DFT-r2SCAN gives UCo2Si2 (space group I4/mmm) a mean atomic volume of 14.8 Å^3/atom.
DFT-r2SCAN predicts that HfAl7 (space group Fm-3m) has a ΔEf of -0.15 eV atom⁻¹.
DFT-r2SCAN gives Sr₂Rh intermetallic (space group Fm3̄m) a bulk elastic modulus of 34 GPa.
RPA, on RPBE's structures predicts that the (0001) surface of Sr2Rh3Zn (space group R-3m) has an adsorption energy of CO in the random phase approximation of -2.94 eV.
an optimally tuned hybrid with spin-orbit coupling gives the sodium gallium telluride NaGaTe₂ (space group I4/mcm) a calculated band gap of 1.02 eV.
DFT-r2SCAN predicts that A15 Nb3Ge (space group Pm-3n) has an elongation of the Wulff shape of 1, a flatness of the Wulff construction of 1, an average surface energy γ_avg of the Wulff particle of 2.024 J m-2, a 5 nm particle formation energy of -0.069 eV atom⁻¹ and a degree of sphericity of the equilibrium crystal habit of 0.98.
DFT-HSE06 predicts that the cesium silver selenide CsAgSe₄ (space group P2₁2₁2₁) has a calculated band gap of 2.06 eV. Experimentally, it has a band gap of 1.63 eV (optical diffuse reflectance).
r²SCAN+rVV10 gives In₄Se₃S₂ (space group C2/m) a ΔEf of -0.65 eV atom⁻¹.